| Compound | Symmetry | Case | measured | Functional | Cell volume per atom [Å^3/atom] |
|---|---|---|---|---|---|
| trigonal ScBN2 | #156 | - | - | r2SCAN+rVV10 | 9.6 |
| MgCdZn4Se6 | P3m1 | -0.75% uniaxial strain along [1-100] | - | r2SCAN | 24.2 |
| orthorhombic SnTl2BeTe4 | #42 | - | - | PET-OMat-S (machine-learned potential) | 32.1 |
| monoclinic ZnN4H8Cl2 | #12 | - | volume = 9.44 Å³/atom (diffraction) | HSE06 | 9.8 |